Formula; Space group; Case; Method; Remark; Result; expt.
rhombohedral NiAgCu5; #160; -; EAM (force field); -; lowest Γ-point phonon frequency excluding acoustic modes (imaginary reported as negative) 35.64 cm⁻¹; -
MnCuO2; I4122; -; SevenNet-l3i5 (machine-learned potential); -; atomic volume 12.2 A^3/atom; MnCuO2 (C2/m): volume 11.38 Å³/atom (diffraction)
(11-20) trigonal RbHgBiBr6 surface; #149; 3.7 Å film; DFT (PBEsol); -; E_vac − E_CBM 3.57 eV; -
hexagonal FeGe; P6/mmm; -; PBEsol+DMFT; -; "largest screened d-shell local moment in the paramagnetic phase 1.019 Bohr magnetons; maximum short-time (τ = 0) d-shell moment 1.919 Bohr magnetons"; -
triclinic As14Au2Te19; #1; far pair; DFT-LDA; doubtful: it includes the strain energy of another functional's geometry; pair interaction energy E_int (negative values indicate attraction) 0.075 eV; -
tetragonal Ba2Ag3Al4Sn; #115; neutral V_Ba, 30-atom cell; DFT-LDA; -; D(E) averaged from about 0.4 eV below to about 0.4 eV above E_F 0.550 states/eV per atom; -
CoPd; -; film with its surfaces parallel to the (0001) planes, about 8 Å thick ({111} on the underlying cubic axes); PBEsol+SOC; -; WF 5.07 eV; -
stannite Cu2ZnSnS4; -; Se_Zn, 1 in 4; MS-PBEl; doubtful: it includes the strain energy of another functional's geometry; substitutional energy 3.29 eV; -
(010) monoclinic Sc3AsTe surface; #11; 5.9 Å film; r2SCAN+rVV10; -; D(E) averaged from about 0.2 eV below to about 0.2 eV above E_F 0.992 states/eV per atom; -
tetragonal La5AgSn2; #139; -; r2SCAN+SOC; -; D(E) averaged from about 0.4 eV below to about 0.4 eV above E_F 1.022 states/eV per atom; -
tetragonal La2Fe2GeSi; #99; neutral Ge_Si, 24-atom cell; DFT (PBEsol); -; D(E) averaged from about 0.4 eV below to about 0.4 eV above E_F 0.933 states/eV per atom; -
monoclinic K2HTiF7; #11; O_F (site 2 of 5), 1 in 28; DFT-LDA; doubtful; theoretical largest gap near E_F 3.184 eV; -
epsilon-Ti2N; P42/mnm; V substituting for Ti, 25% V; DFT-LDA; doubtful: the average over energy may be far from the value at the Fermi level itself, and can even change the other way; D(E) averaged from about 0.4 eV below to about 0.4 eV above E_F 0.597 states/eV per atom; -
monoclinic PdNi7GeSi7; #6; neutral V_Si (site 4 of 7), 32-atom cell, from the pure elements; r2SCAN meta-GGA; -; defect formation energy 1.52 eV; -
tetragonal Sr2Pd4P3; #119; Te_P (4-fold site), 1 in 15; DFT (PBEsol); -; D(E) averaged from about 0.4 eV below to about 0.4 eV above E_F 0.411 states/eV per atom; -
cubic TiOsRuSi; #216; Nb_Ti, 25% Nb; TASK; -; theoretical gap between the highest occupied and lowest unoccupied levels 0.000 eV; -